First-principles data

compound & space group & case & theory & atomic volume [A^3/atom] & experimental value \\
\hline
tetragonal CuCdO$_{2}$ & P$\bar{4}$m2, tetragonal & - & SevenNet-l3i5 (machine-learned potential) & 12 & - \\
2H-SiC & P63mc & started as wurtzite & MEAM (force field) & 10 & volume 10.34 Å³/atom (diffraction) \\
monoclinic Zr$_{5}$CN$_{4}$ & C2/m, monoclinic & +0.8% equibiaxial strain in (100) & GGA-PBEsol & 12 & - \\
orthorhombic In$_{4}$NP$_{2}$As & Amm2, orthorhombic & under an applied pressure of 8 GPa & PET-OMAD-S (machine-learned potential) & 21 & - \\
trigonal VPbNAs & P3m1, trigonal & - & rev-vdW-DF2 & 19 & - \\
rhombohedral Cu$_{6}$Pt & R$\bar{3}$m, rhombohedral & under an applied pressure of 5 GPa & GFN1-xTB (tight binding) & 14 & - \\
NaGaTe2 & I4/mcm & - & DFT-LDA & 27 & - \\
trigonal Co$_{9}$NbTa$_{2}$ & P$\bar{3}$m1, trigonal & +1.5% [11$\bar{2}$0] uniaxial strain & r2SCAN meta-GGA & 12 & - \\
rhombohedral HgPbS$_{2}$ & R3m, rhombohedral & - & GGA-PBE & 31 & - \\
orthorhombic VTi$_{2}$TaSi$_{4}$ & Pmmm, orthorhombic & -2.4% equibiaxial strain in (001) & GGA-PBE & 14 & - \\
Ta2NbN3 & P63/mmc & - & PET-OMat-S (machine-learned potential) & 11 & - \\
trigonal Ga$_{3}$N$_{2}$As & P3m1, trigonal & - & PET-MAD-S 1.6 (machine-learned potential) & 15 & - \\